Calculations on MoPb₂ [I4/mcm, tetragonal] with PET-OMat-S (machine-learned potential) yield a B0 of 91 GPa. Calculations on As₂BaMg₂ [Fddd, orthorhombic] with PET-OMAD-S (machine-learned potential) yield a B0 of 44 GPa. Calculations on C₄Nb₂RuW [P3m1, trigonal] with PET-OMat-S (machine-learned potential) yield a B0 of 301 GPa. Calculations on Cs2Te5 [C2/m] with GGA-PBEsol yield a B0 of 18 GPa. With MACE-MPA-0 (machine-learned potential), we obtain for ZrMoZn6 [P4/mmm] a B0 of 105 GPa. Calculations on ordered HfSnSe₂.₅S₁.₅ [Cm, monoclinic] with PET-OMat-S+D3(BJ) (machine-learned potential) yield a B0 of 36 GPa. With GGA-PBEsol, we obtain for Al₃Ru₄Ta [Pmmm, orthorhombic] a B0 of 234 GPa. Calculations on ordered PbSe₀.₅S₀.₂₅Te₀.₂₅ [Cm, monoclinic] with GGA-PBEsol yield a B0 of 52 GPa. Calculations on ScCuIn [F-43m] with HSE yield a B0 of 78 GPa. With MACE-MPA-0 (machine-learned potential), we obtain for AgAlLaSr [F4̄3m, cubic] a B0 of 35 GPa. Calculations on AgAu₅Si [P4/mmm, tetragonal] with PET-OMAD-S (machine-learned potential) yield a B0 of 140 GPa. Calculations on B3PAsSb [Cm] with GGA-PBEsol yield a B0 of 135 GPa. With HSE, we obtain for AlLaYZn [F4̄3m, cubic] a B0 of 57 GPa. Calculations on rock-salt strontium sulphide with DFT-LDA yield a B0 of 59 GPa. Measurements on SrS (Fm-3m) find a bulk modulus of 58 GPa. With DFT-LDA, we obtain for NaRhSe2 [R-3m] a B0 of 62 GPa. Calculations on Bi₂LaNaO₆ [R3, rhombohedral] with SevenNet-0 (machine-learned potential) yield a B0 of 74 GPa. With MACE-MPA-0 (machine-learned potential), we obtain for AsPt₅Y [P4/mmm, tetragonal] a B0 of 182 GPa. With PET-OMat-S (machine-learned potential), we obtain for TiWMo2Si8 [P4/mmm] a B0 of 184 GPa. With HSE, we obtain for Ru₅Ta [Cmmm, orthorhombic] a B0 of 317 GPa. With HSE, we obtain for CaCoIrSi₂ [I4̄m2, tetragonal] a B0 of 136 GPa. With GGA-PBEsol, we obtain for ReSSe [F4̄3m, cubic] a B0 of 95 GPa. Calculations on ordered Sc₀.₂₅In₀.₂₅Al₀.₅N [P2/m, monoclinic] with GGA-PBEsol yield a B0 of 223 GPa. With GGA-PBEsol, we obtain for CHfN₂Ti₃ [Imm2, orthorhombic] a B0 of 227 GPa. Calculations on Au₂BaIn₂ [I4/mmm, tetragonal] with HSE12s yield a B0 of 54 GPa. Calculations on Mg3Te2S [Cm] with HSE06+D3(BJ) yield a B0 of 28 GPa. Calculations on calcium pyroantimonate [P1̄, triclinic] with PET-OMat-S (machine-learned potential) yield a B0 of 74 GPa. As measured, Ca2Sb2O7 (Imma) has a bulk modulus of 154.6 GPa (295 K, high-pressure X-ray diffraction to 9.23 GPa). With PET-OMat-S (machine-learned potential), we obtain for Co₃RhRu₂Ta₂ [C2/m, monoclinic] a B0 of 233 GPa. With GGA-PBEsol, we obtain for ordered PbS₀.₂Se₀.₈ [C2/m, monoclinic] a B0 of 55 GPa. With GGA-PBEsol, we obtain for gallium orthoarsenate [Cmmm, orthorhombic] a B0 of 203 GPa. Calculations on Ag₃CsK₂Sb₂ [R3̄m, rhombohedral] with PET-OMat-S+D3(BJ) (machine-learned potential) yield a B0 of 20 GPa. With GGA-PBEsol, we obtain for TiNb3 [P4/mmm] a B0 of 165 GPa. Calculations on AlAu₆Mo [P4/mmm, tetragonal] with EAM (force field) (remark: not the ground state) yield a B0 of 142 GPa.